Computed values

crystal	symmetry	system	functional	remark	result	observed
Nb2MoB2	P4/mbm	-	r²SCAN	-	atomic volume 12.2 Å^3/atom	-
PdIn3	P4/mmm	-	r²SCAN	-	net magnetic moment μ 0.00 μB per atom	-
ScAl3O3N2	No. 194	-	GW (G0W0 from r2SCAN)	-	calculated band gap Eg 5.86 eV	-
TlAsO3	No. 28	-	r²SCAN	-	electron band mass 0.48 mₑ	-
Y2BeZn2Si	No. 156	-	phonons alone in PBEsol, at 300 K	-	electron mean free path at 300 K 6.7 nm	-
ordered CuAs1.5P0.5	No. 7	-	r²SCAN	-	E_f -0.03 eV/atom	-
BaGaSiH	No. 156	carriers: holes, per-atom: 0.05	r²SCAN	-	r2SCAN superconducting transition temperature at a doping of 0.05 holes per atom 2.7 K; anisotropic Tc at a doping of 0.05 holes per atom (r2SCAN) 2.8 K; r2SCAN electron-phonon coupling constant λ at a doping of 0.05 holes per atom 0.51; logarithmic average phonon frequency ω_log at 0.05 holes per atom in r2SCAN 23.1 meV	-
Zr11TiO24	No. 1	-	r²SCAN	-	ε∞ 5.12; lowest optical phonon frequency ω_opt(Γ) 68 cm-1; max. Gamma-point phonon frequency (incl. LO/TO splitting) 801 cm-1; average frequency of the IR-active modes 199 cm-1	-
KAsO2 (potassium arsenite)	No. 57	-	HSE	-	calculated band gap Eg 5.13 eV	-
AgScS2	No. 160	-	r²SCAN	without LO-TO splitting	highest phonon wavenumber at q = 0 (without LO–TO splitting) 367 cm-1	-
Er3NiSi3	No. 12	-	r2SCAN, quasi-harmonic to first order	-	mean linear thermal expansion coefficient at 300 K from r2SCAN 10.2 ppm/K; mean linear CTE (300–1000 K, r2SCAN) 10.9 ppm/K; mode-averaged Grüneisen parameter at 300 K calculated with the r²SCAN functional 1.57; thermal pressure coefficient αK_T at 300 K calculated with r²SCAN 3.21 MPa/K	-
Tl3VO4 (thallium(I) orthovanadate)	No. 44	-	r²SCAN	-	electron band mass 1.07 mₑ	-
Mg2Zn2Mo5N9	No. 160	-	r²SCAN	-	net magnetic moment μ 0.00 μB per atom	-
LiMgCdIn	No. 166	-	r²SCAN	-	width of the photon-energy interval showing hyperbolic behaviour 0.00 eV; CIELAB chroma C*ab 3; color coordinate L* 91; red–green coordinate a* -2; b* value -3; plasma energy (minimum over polarisation directions) 5.84 eV	-
HfBe2Ge2	No. 164	-	r²SCAN	-	net magnetic moment μ 0.00 μB per atom	-
YBe2Ge2	No. 139	-	r²SCAN	-	E_f -0.34 eV/atom	-
Y2GeTe7	No. 35	-	r2SCAN+D4	-	atomic volume 30.0 Å^3/atom	-
Si2O(PO4)2	C2/m	-	r²SCAN	-	static dielectric constant 5.1	-
GeO2	I-42d	gap: G0W0	the Bethe-Salpeter equation (on r2SCAN's bands, from G0W0's gap)	-	calculated optical gap (first bright exciton, based on the G₀W₀ band gap) 6.29 eV	-
RbScAs2O7	No. 14	-	r²SCAN	-	calculated smallest direct gap 4.70 eV	-
RhCuH3	No. 156	-	r²SCAN	-	net magnetic moment μ 0.00 μB per atom	-
ordered Na0.25Li0.75H	No. 123	-	r²SCAN	-	density 1.01 g cm⁻³; signed distance to the hull of all other phases (positive above) 45 meV atom⁻¹	-
Cs2AgAlF6	R-3m	-	r2SCAN+rVV10	with a line 81% as strong at 77 cm⁻¹	frequency ω of the phonon with the highest Raman intensity 506 cm-1	-
Ca2MnCdSb2F2	No. 115	-	r²SCAN	-	density 5.23 g cm⁻³; signed distance to the hull of all other phases (positive above) 65 meV atom⁻¹; cohesive energy of the solid 3.83 eV/atom	-
fluorite-type lutetium dihydride	No. 225	-	isotropic Eliashberg theory in PBEsol	-	isotropic Eliashberg Tc 0.0 K	-
SeO2 (selenium(IV) oxide)	No. 19	-	r2SCAN+rVV10	-	atomic volume 14.3 Å^3/atom	SeO2 (P42/mbc): volume = 14.58 Å³/atom (139 K, diffraction)
Li3Pt2Sb2	No. 166	nonmagnetic calculation	r²SCAN	-	E_f -0.63 eV/atom	-
Hg4B6O13	No. 217	-	DD-r2SCANH with spin-orbit coupling	-	calculated band gap Eg 3.72 eV	-
Sr2OI2	No. 72	-	r2SCAN+rVV10	-	averaged effective mass of the heavier carrier type (electron or hole) 1.40 mₑ; electron–hole mass asymmetry (larger mean mass divided by smaller) 2.78	-
IrTe2	P-3m1	-	GGA-PBE	-	atomic volume 25.4 Å^3/atom	IrTe2 (C2): volume = 23.77 Å³/atom (100 K, diffraction)
α-sodium disilicate	-	-	r2SCAN+rVV10	-	net magnetic moment μ 0.00 μB per atom	-
La2NiGe2	C2/m	element: Ni	r2SCAN, initial state alone	-	average nickel 2p3/2 XPS binding energy (initial-state estimate) 852.53 eV; span of 2p3/2 core-level energies over all nickel sites without final-state effects 0.00 eV	-